Computed values

We ran DFT-PBEsol on ZnNiRuZr in F-43m and found that its average volume per atom is 14.4 Å³ per atom.
When Mn3Mg3Se4Te2 in P3m1 is calculated with DFT-PBEsol (remark: not the ground state), the average volume per atom is 27.3 Å³ per atom.
When Cu2NiPt in P4/mmm is calculated with DFT (LDA), the average volume per atom is 11.8 Å³ per atom.
Experiment gives unstrained PtFe (P4/mmm) a volume of 13.80 Å³/atom (diffraction). When L10 PtFe in P4/mmm (ε_[100] = +3%, uniaxial) is calculated with r2SCAN+rVV10, the average volume per atom is 14.0 Å³ per atom.